Q: What does RPBE//rev-vdW-DF2 give for D022 TaAl3?
A: The formation energy is -0.31 eV/atom.
In experiments on it, the formation enthalpy is -26.1 kcal/mol (298 K).

Q: What does PBEsol on rescaled r²SCAN geometries give for VN (vanadium nitride) [P-6m2]?
A: The formation energy is -1.38 eV/atom.
Experiment gives VN (Fm-3m) a formation enthalpy of -217.2 kJ/mol (298 K).

Q: What does optB88-vdW//rev-vdW-DF2 give for monoclinic Mo8O23 [P2/c] (remark: not checked against measurements)?
A: The formation energy is -2.16 eV/atom.
In experiments on it, the formation enthalpy is -5823.8 kJ/mol (298 K).

Task: estimate the r²SCAN+rVV10//rev-vdW-DF2 result for gamma-Zn11Ir2 (remark: not checked against measurements).
Answer: formation energy -0.22 eV/atom

Q: What does DFT (r2SCAN) give for Ti5Si3 [P63/mcm]?
A: The formation energy is -0.81 eV/atom.
Experimentally, it has a formation enthalpy of -580 kJ/mol (298 K).

Q: What does optB86b-vdW on r²SCAN geometries give for ZrN [Fm-3m]?
A: The formation energy is -1.95 eV/atom.
As measured, ZrN (Fm-3m) has a formation enthalpy of -365.3 kJ/mol, or -1.893 eV/atom (298 K, NIST-JANAF thermochemical tables).

Task: estimate the r²SCAN+rVV10//rev-vdW-DF2 result for Rh5B4 [P63/mmc] (remark: not checked against measurements; has imaginary modes).
Answer: formation energy -0.41 eV/atom

Q: What does RPBE//rev-vdW-DF2 give for Ti7Br16 [Pnnm] (remark: not checked against measurements; has imaginary modes; open d shells are described poorly without a U)?
A: The formation energy (from solid Ti and Br₂ gas) is -1.11 eV/atom.

Q: What does r²SCAN+rVV10//rev-vdW-DF2 give for ε-TiO (remark: not checked against measurements)?
A: The formation energy is -2.88 eV/atom.
Measurements on TiO (cubic, Fm-3m) find a formation enthalpy of -519.7 kJ/mol, or -2.693 eV/atom (298 K).

Q: What does optB88-vdW//rev-vdW-DF2 give for Ir3Si4 [Pnma]?
A: The formation energy is -0.57 eV/atom.

Q: What does rev-vdW-DF2 give for CoO (cobalt oxide) [R3m] (remark: not checked against measurements; has imaginary modes; open d shells are described poorly without a U)?
A: The formation energy is -0.79 eV/atom.
In experiments on CoO (Fm-3m), the formation enthalpy is -237.9 kJ/mol.

Task: estimate the r²SCAN+rVV10//rev-vdW-DF2 result for NiAs-type VP [P6_3/mmc] (remark: not checked against measurements).
Answer: formation energy (from solid V and black phosphorus) -0.91 eV/atom

Q: What does RPBE//rev-vdW-DF2 give for CoP3 skutterudite (remark: not checked against measurements)?
A: The formation energy (from solid Co and black phosphorus) is -0.50 eV/atom.

Task: estimate the RPBE//rev-vdW-DF2 result for intermetallic Ti3Al [P6_3/mmc].
Answer: formation energy -0.28 eV/atom
Measurements on it find a formation enthalpy of -100 kJ/mol.

Task: estimate the r²SCAN+rVV10//rev-vdW-DF2 result for WOCl3 [P4_2/mnm] (remark: not checked against measurements; has imaginary modes).
Answer: formation energy (from solid W and O₂ gas and Cl₂ gas) -1.49 eV/atom

Q: What does r²SCAN+rVV10//rev-vdW-DF2 give for MoF5 [C2/m] (remark: not checked against measurements; has imaginary modes; open d shells are described poorly without a U)?
A: The formation energy is -2.70 eV/atom.
Experimentally, MoF5 (C2/m) has a formation enthalpy of -1387 kJ/mol (alkaline hydrolysis calorimetry).

Task: estimate the RPBE on r²SCAN geometries result for NbN (niobium nitride) [P-6m2].
Answer: formation energy -0.95 eV/atom
Experiment gives NbN (phase not stated) a formation enthalpy of -237.7 kJ/mol (298 K).

Q: What does r²SCAN+rVV10 on rescaled r²SCAN geometries give for Ti2N (titanium nitride) [P4_2/mnm]?
A: The formation energy is -1.51 eV/atom.
In the lab, Ti2N (P42/mnm) shows a formation enthalpy of -397.4 kJ/mol (handbook value quoted as experimental).

Q: What does r²SCAN+rVV10//rev-vdW-DF2 give for MoO2Br2 [Cc] (remark: not checked against measurements; has imaginary modes)?
A: The formation energy (from solid Mo and O₂ gas and Br₂ gas) is -1.55 eV/atom.

Q: What does RPBE//rev-vdW-DF2 give for intermetallic Pd2Al [Pnma] (remark: counts from a falsely ferromagnetic state of an element)?
A: The formation energy is -0.81 eV/atom.

Task: estimate the RPBE//rev-vdW-DF2 result for V3P (vanadium phosphide) [P4_2/n] (remark: not checked against measurements).
Answer: formation energy (from solid V and black phosphorus) -0.67 eV/atom

Task: estimate the RPBE on rescaled r²SCAN geometries result for CuAl2 [I4/mcm].
Answer: formation energy -0.15 eV/atom
As measured, it has a formation enthalpy of -40.2 kJ/mol (θ).

Q: What does optB88-vdW//rev-vdW-DF2 give for VP4 (vanadium phosphide) [C2/c] (remark: not checked against measurements)?
A: The formation energy (from solid V and black phosphorus) is -0.37 eV/atom.

Q: What does optB88-vdW//rev-vdW-DF2 give for Ni2H (nickel hydride) [P-3m1] (remark: not checked against measurements)?
A: The formation energy is 0.03 eV/atom.
In experiments on NiH0.5 (alloy), the formation enthalpy is -2.2 kJ/mol (298 K, calorimetry).

Q: What does optB86b-vdW on r²SCAN geometries give for HfB2 (hafnium boride) [P6/mmm]?
A: The formation energy is -1.04 eV/atom.
As measured, it has a formation enthalpy of -80 kcal/mol, or -1.16 eV/atom (298 K).

Q: What does RPBE//rev-vdW-DF2 give for rock-salt ZrC [Fm-3m] (remark: not checked against measurements)?
A: The formation energy is -0.84 eV/atom.
Experiment gives ZrC (Fm-3m) a formation enthalpy of -201.1 kJ/mol (298 K).

Q: What does optB88-vdW//rev-vdW-DF2 give for intermetallic Pt2Al3 [P-3m1]?
A: The formation energy is -1.03 eV/atom.
Experimentally, it has a formation enthalpy of -475 kJ/mol (quoted from the de Boer and Pretorius compilations).

Q: What does RPBE//rev-vdW-DF2 give for rock-salt NbC [Fm-3m] (remark: not checked against measurements)?
A: The formation energy is -0.53 eV/atom.
When it is measured, the formation enthalpy is -33.2 kcal/mol (298 K).

Q: What does r²SCAN+rVV10//rev-vdW-DF2 give for Sc2C (scandium carbide) [P-3m1] (remark: not checked against measurements; counts from a magnetic state of an element, which rev-vdW-DF2 finds nonmagnetic)?
A: The formation energy is -0.56 eV/atom.

Q: What does rev-vdW-DF2 give for orthorhombic Ni4B3 (remark: not checked against measurements)?
A: The formation energy is -0.28 eV/atom.
As measured, Ni4B3 (Pnma) has a formation enthalpy of -179.1 kJ/mol (orthorhombic, 298 K).

Q: What does RPBE//rev-vdW-DF2 give for Nb3Cl8 (niobium chloride) [P-3m1] (remark: not checked against measurements; open d shells are described poorly without a U)?
A: The formation energy is -1.20 eV/atom.
Experimentally, it has a formation enthalpy of -1610 kJ/mol (Nb3Cl8 type).

Task: estimate the RPBE//rev-vdW-DF2 result for Hf3P (hafnium phosphide) [P4_2/n] (remark: not checked against measurements).
Answer: formation energy (from solid Hf and black phosphorus) -0.77 eV/atom